Hf₂ZrWN₄ in Cmmm, orthorhombic
functional: PET-OMat-S (machine-learned potential)
bulk modulus: 282 GPa

BiSe₃ in P4/mmm, tetragonal
functional: GGA-PBEsol
bulk modulus: 67 GPa

ordered InP₀.₅As₀.₅ in P3m1, trigonal
functional: r²SCAN
bulk modulus: 62 GPa

Ba₂ZrNbO₆ in P4/mmm, tetragonal
functional: SevenNet-0 (machine-learned potential)
bulk modulus: 149 GPa

Ti₃NbN₄ in R3̄m, rhombohedral
functional: PET-OMat-S (machine-learned potential)
bulk modulus: 273 GPa

LiSbS₂ in P3̄m1, trigonal
functional: PET-MAD-S 1.6+D3(BJ) (machine-learned potential)
bulk modulus: 48 GPa

ordered Si₁.₅Ge₁.₅N₄ in R3, rhombohedral
functional: PET-OMat-S+D3(BJ) (machine-learned potential)
bulk modulus: 224 GPa

B2 RuSi
functional: GGA-PBEsol
bulk modulus: 279 GPa

cubic Li₃Bi in Fm3̄m, cubic
functional: GGA-PBEsol
bulk modulus: 30 GPa

BiSb in R3m, rhombohedral
functional: DFT-LDA
bulk modulus: 46 GPa

InSb
functional: PBEsol+D3(BJ)
bulk modulus: 48 GPa
experiment: bulk modulus = 46.9 GPa (298 K, adiabatic)

Fe₂Co₂Pt₃ in I4mm, tetragonal
functional: EAM (force field)
remark: doubtful: it relaxed to a cell whose proportions differ from the given one's by over 8%
bulk modulus: 208 GPa

rock-salt HfN in Fm3̄m, cubic
functional: GGA-PBEsol
bulk modulus: 292 GPa
experiment: bulk modulus = 306 GPa (rock salt, from single-crystal elastic constants)

LaSr₄ in R3̄m, rhombohedral
functional: PET-OMAD-S (machine-learned potential)
bulk modulus: 14 GPa

MgSiO₃ in C2/m, monoclinic
functional: MACE-MPA-0 (machine-learned potential)
bulk modulus: 124 GPa
experiment: MgSiO3 (ilmenite): bulk modulus = 212 GPa (isothermal)

AlN in Fm3̄m, cubic
functional: r²SCAN
bulk modulus: 277 GPa
experiment: bulk modulus = 295 GPa (powder, diamond anvil cell equation of state)